Calculated properties

When ReO3 (Pm-3m) is measured, the plasma energy is 5.5 eV (by Drude analysis of optical data, on a bulk sample). When unstrained ReO3 (Pm-3m) is measured, the plasma energy is 5.5 eV. With r2SCAN+D3(BJ)-ATM, we obtain for cubic ReO3 (Pm-3m) (+1% uniaxial strain along [111]) a density of states within about 0.2 eV of the Fermi level of 0.216 states/eV per atom, a mean Fermi velocity of 8.863 10⁵ m/s, a Drude plasma energy (mean over directions) of 5.856 eV, a Drude plasma energy (in the basal plane) of 5.829 eV, a Drude plasma energy (along c) of 5.910 eV and a resistivity times mean free path, ρλ (mean over directions) of 13.01 10⁻¹⁶ Ω m².
Calculations on monoclinic Pd₅Sn intermetallic (C2/m) (+3% biaxial strain in the (010) plane, other dimensions held) with AM05 yield a density of states within about 0.2 eV of the Fermi level of 0.805 states/eV per atom.
With MACE-MPA-0 (machine-learned potential), we obtain for tetragonal Al₂CO (P4̄m2) (+4.5% biaxial strain in the (001) plane, other dimensions held) an energy relative to the unstrained cell of 53.61 meV/atom and a mean in-plane stress, positive in tension of 14.53 GPa.
Calculations on Zr3Ag3Cu2 (P-62m) with r2SCAN meta-GGA yield a calculated band gap of 0.00 eV.
Calculations on tetragonal barium aluminum silver silicide (BaAl₂AgSi) (I4mm) with DFT (PBEsol) yield a formation energy of -0.35 eV/atom.
Calculations on Zr3RhPd2Al3 (P-62m) with optB88-vdW yield a formation energy of -0.81 eV/atom.
Calculations on monoclinic silver indium gallium oxide (Ag₃InGa₂O₆) (C2/m) with r2SCAN+D4 yield a formation energy of -1.38 eV/atom.
With SevenNet-0 (machine-learned potential), we obtain for Ti4RhAu3 (I4/mmm) a formation energy of -0.47 eV/atom.
With r2SCAN+D3(BJ)-ATM, we obtain for monoclinic lithium vanadium selenide (LiVSe₃) (Cm) an electron effective mass of 1.49 m_e.
With B3LYP, we obtain for monoclinic GaAl₂N₂P (Cm) (+1.2% biaxial strain in the (100) plane) a calculated smallest direct gap of 1.813 eV.
With evGW@r2SCAN, we obtain for monoclinic Li₃BrICl (Cc) (-1.5% biaxial strain in the (100) plane) a calculated band gap of 7.56 eV.
With DFT (PBEsol), we obtain for La2SSeH2 (P-3m1) a static dielectric constant of 14.7.
As measured, Mn3Ge (P63/mmc) has an ordered moment of 2.4 μB (D0_19, for Mn, 77 K, composition Mn3.4Ge). With r2SCAN meta-GGA, we obtain for hexagonal Mn3Ge (P63/mmc) a density of states within about 0.2 eV of the Fermi level of 0.725 states/eV per atom, a spin polarisation near the Fermi level of -26.11 % and a largest spin moment on one atom of 3.565 μB.
Calculations on tetragonal Fr₅CuO₂Po (P4/mmm) with DFT (PBEsol) yield a volume of 38.9 Å³/atom.
Calculations on hexagonal tungsten molybdenum titanium carbide (WMoTiC₃) (P6̄) with rev-vdW-DF2 yield a density of states within about 0.2 eV of the Fermi level of 0.725 states/eV per atom.
Calculations on VGeSb (I4mm) with SCAN yield a density of states within about 0.2 eV of the Fermi level of 0.494 states/eV per atom and a mean Fermi velocity of 3.254 10⁵ m/s.